Computed values

tetragonal Fe3CoPtNi (No. 99), (001)-plane biaxial strain: +1%
functional: DFT-PBEsol
average volume per atom: 11.8 Å³/atom

orthorhombic NiCu2Al3 (No. 42)
functional: EAM (force field)
remark: doubtful: it relaxed to a cell whose proportions differ from the given one's by over 8%
average volume per atom: 14.8 Å³/atom

rhombohedral ScInGa2O6 (No. 146), (0001)-plane biaxial strain: +1.6%
functional: SevenNet-l3i5 (machine-learned potential)
average volume per atom: 11.5 Å³/atom

monoclinic PtRu3GeSi3 (No. 6)
functional: DFT (LDA)
average volume per atom: 13.8 Å³/atom

TiMoCo2Si2 (Pmc21)
functional: PET-OMat-S+D3(BJ) (machine-learned potential)
average volume per atom: 12.3 Å³/atom

tetragonal Ba2CoSi2O7
functional: rigid-ion Morse (force field)
average volume per atom: 15.7 Å³/atom
measured: volume = 14.85 Å³/atom (293 K, diffraction)

CoCu2In (P4mm)
functional: PET-OMat-S (machine-learned potential)
average volume per atom: 13.8 Å³/atom

LiNbO3-type magnesium metasilicate, uniaxial strain ε = +1.5% along [0001]
functional: MACE-MPA-0 (machine-learned potential)
average volume per atom: 8.7 Å³/atom
measured: unstrained MgSiO3 (Pbca): volume = 10.39 Å³/atom (diffraction)

orthorhombic GeSi2O6 (No. 21), (001)-plane biaxial strain: -1.5%
functional: MACE-MPA-0+D3(BJ) (machine-learned potential)
average volume per atom: 14.5 Å³/atom

bcc iron
functional: DFT-PBEsol
average volume per atom: 10.8 Å³/atom
measured: volume = 11.64 Å³/atom (10 K, diffraction)

tetragonal Ga6P5As (No. 115), uniaxial strain ε = -1% along [100]
functional: PET-MAD-S 1.6 (machine-learned potential)
average volume per atom: 20.5 Å³/atom

Ga2NP (P3m1), -1% biaxial strain in the (0001) plane
functional: PET-OMAD-S (machine-learned potential)
average volume per atom: 15.3 Å³/atom

rhombohedral NiPt (No. 166), at 1.5 GPa
functional: MEAM (force field)
average volume per atom: 13.1 Å³/atom

trigonal Li5In4 (No. 164), uniaxial strain ε = +1.6% along [11-20]
functional: DFT-PBEsol
average volume per atom: 18.9 Å³/atom

GaAlAsSb (R3m)
functional: PBE+D3(BJ)
average volume per atom: 26.2 Å³/atom

monoclinic Al4SbPAs2 (No. 6), (001)-plane biaxial strain: -2%
functional: DFT-PBEsol
average volume per atom: 23.1 Å³/atom

rhombohedral PtAu (No. 166)
functional: DFT (r2SCAN)
average volume per atom: 16.3 Å³/atom

MgO (Fm-3m), -1.2% biaxial strain in the (001) plane
functional: DFT-PBE
average volume per atom: 9.4 Å³/atom
measured: unstrained MgO (Fm-3m): volume = 9.34 Å³/atom (diffraction)

tetragonal indium antimonide (No. 129)
functional: DFT (LDA)
average volume per atom: 27.4 Å³/atom
measured: InSb (F-43m): volume = 33.85 Å³/atom (diffraction)

eta-AuSn4 (No. 68), (001)-plane biaxial strain: -0.75%
functional: PET-OMAD-S (machine-learned potential)
average volume per atom: 24.6 Å³/atom
measured: unstrained AuSn4 (Aea2): volume = 24.84 Å³/atom (diffraction)

Co2C (Pnnm), +3.6% biaxial strain in the (001) plane
functional: PET-OMAD-S (machine-learned potential)
average volume per atom: 9.1 Å³/atom
measured: unstrained Co2C (Pnnm): volume = 9.38 Å³/atom (diffraction)

hexagonal TaNb2P3 (No. 187)
functional: DFT-PBEsol
average volume per atom: 15.5 Å³/atom

tetragonal La6HgInC2 (No. 123)
functional: DFT-PBEsol
average volume per atom: 27.3 Å³/atom

orthorhombic AlB3N4 (No. 44), at 3 GPa
functional: GFN1-xTB (tight binding)
average volume per atom: 9.9 Å³/atom

Hf3TiO8 (I-42m)
functional: PET-OMAD-S (machine-learned potential)
average volume per atom: 10.7 Å³/atom

FeCoNi2 (R3m)
functional: PET-OMat-S (machine-learned potential)
average volume per atom: 11.2 Å³/atom

Cd3ZnTe2Se2 (Pm)
functional: Stillinger-Weber (force field)
average volume per atom: 29.4 Å³/atom

tetragonal Sn2CSi (No. 115)
functional: DFT-PBEsol
average volume per atom: 21.1 Å³/atom

rhombohedral Ta2WCo9 (No. 160), uniaxial strain ε = +0.75% along [0001]
functional: EAM (force field)
average volume per atom: 12.3 Å³/atom

orthorhombic Mg2CdWTe6 (No. 44)
functional: DFT-PBEsol
average volume per atom: 36.3 Å³/atom

Ge3SiO8 (Immm)
functional: r²SCAN+rVV10
average volume per atom: 9.0 Å³/atom

trigonal InAlAsSb (No. 156)
functional: rSCAN
average volume per atom: 28.9 Å³/atom